{"compound": "Ti2Fe3Sb2", "space_group": "R3m", "method": "r²SCAN", "V/N [A^3/atom]": 15.2}
{"compound": "Cu3AlO2", "space_group": "P-3m1", "method": "r2SCAN, for the best-conducting or the mean polarisation", "threshold energy for interband transitions to give ε″ = 1 (most conductive or averaged polarisation) [eV]": 0.95}
{"compound": "InOCl2", "space_group": "C2/m", "method": "rev-vdW-DF2", "total magnetic moment per atom [μB per atom]": 0.00}
{"compound": "Ge2Sb2Te5", "space_group": "R-3m", "system": "start: r²SCAN", "method": "derived from G₀W₀@r2SCAN", "theoretical G0W0 bandgap mismatch relative to a target of 0.8 eV [eV]": 0.09}
{"compound": "IrSi3P3", "space_group": "P1", "method": "DD-r2SCANH with spin-orbit coupling", "theoretical band gap E_g [eV]": 1.38, "lab value": "IrSi3P3 (Cm): smallest direct gap 1.8 eV (powder, diffuse reflectance)"}
{"compound": "SnAsI", "space_group": "R3m", "method": "HSE06+D3", "V/N [A^3/atom]": 32.3}
{"compound": "Th2SiO6", "space_group": "C2", "method": "r2SCAN+rVV10", "formation energy [eV per atom]": -3.75}
{"compound": "ThNCl", "space_group": "P4/nmm", "method": "r²SCAN", "theoretical band gap E_g [eV]": 2.82, "lab value": "band gap 3.79 eV (UV-vis diffuse reflectance)"}